[r²SCAN+U] Ta2VO6 (P42/mnm): E_f = -3.0 eV/atom
[HSE06] rhombohedral BiCl3 (R-3): computed band gap Eg = 4.1 eV
[HSE06] orthorhombic BiAcTe (Pnma): computed band gap Eg = 0.8 eV
[r2SCAN] orthorhombic NaF (Cmmm): ρ = 2.75 g/cm3, E_coh = 3.90 eV/atom [measured: NaF (Fm-3m): cohesive energy 182 kcal/mol, or 3.95 eV per atom; NaF (cubic, Fm-3m): density 2.804 g/cm³ (single crystal, 300 K)]
[r2SCAN] Sm3CBi (Pm-3m), no spin: cell volume per atom = 26 Å3/atom
[PBE] monoclinic TiZnLa2O6 (P21/c): E_f = -3.0 eV/atom
[r²SCANh] chalcopyrite GaCuS2: cell volume per atom = 19 Å3/atom [measured: volume 18.72 Å³/atom (diffraction)]
[r²SCAN+U] trigonal PdMnF6 (P-31c): net magnetization = 0.0 μB/atom
[PBEsol] hexagonal Al3Zr3C5 (P-6m2): net magnetization = 0.0 μB/atom
[HSE06] In3SbSe3 (R3m): computed band gap Eg = 0.5 eV
[r2SCAN] NaLaHf2S6 (C2/m): ρ = 4.50 g/cm3, decomposition energy ΔEd (compound minus competing phases) = 67 meV per atom, E_coh = 5.45 eV/atom
[r²SCAN+rVV10] rhombohedral Hf2HgSrO6 (R32): net magnetization = 0.0 μB/atom